Tl₄SnS₄ [P-43m, No. 215] / DFT-PBEsol / bulk modulus 29 GPa
TiYTa₂O₈ [C2, No. 5] / DFT-PBEsol / bulk modulus 175 GPa
ScLuO₃ [R-3c, No. 167] / MACE-MPA-0 (machine-learned potential) / bulk modulus 136 GPa
Mo₃Ni [Pm-3m, No. 221] / EAM (force field) / bulk modulus 106 GPa
CoNiCu [I4mm, No. 107] / MACE-MPA-0 (machine-learned potential) / bulk modulus 171 GPa
aluminum phosphide (AlP) [R-3m, No. 166] / PBE+D3(BJ) / bulk modulus 80 GPa [experiment: AlP (F-43m): bulk modulus 95 GPa]
chromium (Cr) [Im-3m, No. 229] / AM05 / bulk modulus 300 GPa [experiment: bulk modulus 160 GPa (bcc)]
La2ScAlO6 [P4/mmm] / DFT-PBEsol / bulk modulus 186 GPa
ScPb₂NbO₆ [Amm2, No. 38] / MACE-MPA-0 (machine-learned potential) / bulk modulus 93 GPa
Ca₄BiAs [I4mm, No. 107] / PBE+D3 / bulk modulus 35 GPa
Fe₃Pd [P-6m2, No. 187] / EAM (force field) / bulk modulus 127 GPa
Sn3Si7 [R3m] / MACE-MPA-0 (machine-learned potential) / bulk modulus 75 GPa
Au [Fm-3m] / DFT-PBEsol / bulk modulus 175 GPa [experiment: bulk modulus 180 GPa (fcc)]
TaWC2 [P4/mmm], on the lattice of TaNbC2 / PET-OMat-S (machine-learned potential) / bulk modulus 273 GPa
fluorite-type AuIn₂ / DFT (LDA) / bulk modulus 79 GPa
MnCo2Ga [Fm-3m], on the lattice of MnCo2Sb / DFT (r2SCAN) (remark: doubtful) / bulk modulus 51 GPa
Mn₂PtZn [P4mm, No. 99] / MACE-MPA-0 (machine-learned potential) (remark: not the ground state; doubtful: it relaxed to a cell whose proportions differ from the given one's by over 8%) / bulk modulus 113 GPa
Ca₂Hg₃Ge [R-3m, No. 166] / PET-OMat-S (machine-learned potential) / bulk modulus 49 GPa
Cu₃Cd₃P₄ [P-43m, No. 215] / PET-OMAD-S (machine-learned potential) / bulk modulus 85 GPa
In₂ScAlO₄ [P-3m1, No. 164] / DFT (r2SCAN) / bulk modulus 140 GPa
Nb₂MnFe [P4/mmm, No. 123] / MACE-MPA-0 (machine-learned potential) / bulk modulus 208 GPa
HgZnS2 [P63mc], on the lattice of HgZnSe2 / Stillinger-Weber (force field) / bulk modulus 54 GPa
Mg5Se4Te [I-4m2] / PET-OMat-S+D3(BJ) (machine-learned potential) / bulk modulus 46 GPa
B1 zirconium nitride / DFT-PBE / bulk modulus 250 GPa [experiment: bulk modulus 248 GPa]